Li$_{2}$MgGeO$_{4}$ (lithium magnesium germanate) (P4$_{1}$22) | HSE06 | calculated direct gap E$_{g}$^dir: 5.84 eV; vs observed: Li2MgGeO4 (orthorhombic Pmn2_1, Pmn21): band gap = 5.47 eV (powder, 300 K, diffuse reflectance spectroscopy)
B1 thallium chloride | HSE06 | calculated direct gap E$_{g}$^dir: 3.08 eV; vs observed: TlCl (Pm-3m): smallest direct gap = 3.42 eV
Sb$_{2}$Te$_{3}$ (antimony telluride) (C2/m) | HSE06 | calculated direct gap E$_{g}$^dir: 0.69 eV
CaSiN$_{2}$ (calcium silicon nitride) (I$\bar{4}$2d) | HSE06 | calculated direct gap E$_{g}$^dir: 5.64 eV; vs observed: CaSiN2 (orthorhombic, Pbca): optical gap = 4.16 eV (powder, diffuse reflection spectrum)
KNa4Cl5 (C2/m) | HSE06 | calculated direct gap E$_{g}$^dir: 6.53 eV
cubic barium chloride | HSE06 | calculated direct gap E$_{g}$^dir: 6.93 eV
LiZnN (lithium zinc nitride) (P6$_{3}$mc) | HSE06 | calculated direct gap E$_{g}$^dir: 1.34 eV; vs observed: LiZnN (F-43m): band gap = 1.98 eV (photoacoustic spectroscopy)
HoGa$_{3}$(BO$_{3}$)$_{4}$ (R32) | HSE06 (remark: 4f levels left out) | calculated direct gap E$_{g}$^dir: 7.03 eV
InSb$_{2}$Se$_{4}$Br (C2/m) | HSE06+D3 | calculated direct gap E$_{g}$^dir: 1.63 eV | ρ: 6.00 g/cm³ | formation energy with respect to competing phases: -7 meV atom⁻¹; vs observed: band gap = 1.35 eV (UV-vis diffuse reflectance)
K$_{2}$AgBi (Cmcm) | PBEsol | calculated direct gap E$_{g}$^dir: 1.07 eV
MgSbAsO$_{6}$ (P312) | HSE06 | calculated direct gap E$_{g}$^dir: 4.89 eV | ρ: 5.41 g/cm³ | formation energy with respect to competing phases: 55 meV atom⁻¹
Cs$_{2}$NaRhCl$_{6}$ (Fm$\bar{3}$m) | HSE06 | calculated direct gap E$_{g}$^dir: 3.04 eV
KAuSe (Pmma) | HSE06 | calculated direct gap E$_{g}$^dir: 2.54 eV
MgAlAsTe (P3m1) | HSE06 | calculated direct gap E$_{g}$^dir: 1.34 eV
KLiS (P4/nmm) | HSE06 | calculated direct gap E$_{g}$^dir: 4.18 eV | ρ: 2.01 g/cm³ | formation energy with respect to competing phases: -30 meV atom⁻¹
SbOF (antimony(III) oxyfluoride) (P2$_{1}$2$_{1}$2$_{1}$) | HSE06 | calculated direct gap E$_{g}$^dir: 4.85 eV